Computed values

crystal	symmetry	system	experiment	method	remark	result
As$_2$B$_5$Sb$_3$	R3m	-	-	TPSS	-	hole mass (harmonic mean over directions) 0.226 m_e
ZnZrO3	R3c	-	-	SevenNet-0 (machine-learned potential)	-	volume 12.1 Å³/atom
yttrium orthoaluminate	R32	-1.2% axial strain in the [1$\bar{1}$00] direction	unstrained YAlO3 (P63/mmc): volume = 12.34 Å³/atom (diffraction)	MACE-MPA-0 (machine-learned potential)	-	volume 11.7 Å³/atom
B$_5$GaN$_3$Sb$_3$	C2	-	-	PET-MAD-S 1.6+D3(BJ) (machine-learned potential)	-	energy of formation 0.15 eV/atom
Pb4SSe3	Pmm2	-	-	r2SCAN+rVV10	doubtful	mean electron mass 0.17 m_e
Cl$_6$Cs$_2$LaRb	Fm$\bar{3}$m	-	-	revPBE	doubtful: it includes the strain energy of another functional's geometry	energy of formation -2.16 eV/atom
HfSe2	-	sheet	-	PBE+D3(BJ)	-	lowest optical phonon at the zone centre (negative if imaginary) 90.16 cm⁻¹
zirconium oxide	P4$_2$/nmc	P = 6 GPa	ZrO2 (phase not stated) at ambient pressure: size of the birefringence = 0.07; ZrO2 (tetragonal, P42/nmc): refractive index = 2.05 (film, visible region, approximate); ZrO2 (tetragonal, P42/nmc) at ambient pressure: electronic permittivity = 4.9 (orientation average)	DFT (PBEsol)	-	lowest optical phonon at the zone centre (negative if imaginary) 146.2 cm⁻¹; mean electronic relative permittivity 5.630; long-wavelength refractive index (mean over directions) 2.373; birefringence (extraordinary less ordinary index) -0.102
cubic Laves phase LaAl2	Fd-3m	at 6 GPa	-	PET-OMAD-S (machine-learned potential)	-	volume 19.9 Å³/atom
lithium niobate-type magnesium metatitanate	-	-	MgTiO3 (R-3): Debye temperature = 687 K (from elastic constants, from the density and sound velocities measured by Liebermann)	DFT (PBE)	-	elastic Debye temperature 682.5 K
BaN$_2$Na$_4$	I4$_1$/amd	P = 6 GPa	-	HSE06 hybrid DFT	-	theoretical band gap 0.23 eV
N$_8$PbSi$_5$	F$\bar{4}$3m	-	-	WC	-	volume 9.4 Å³/atom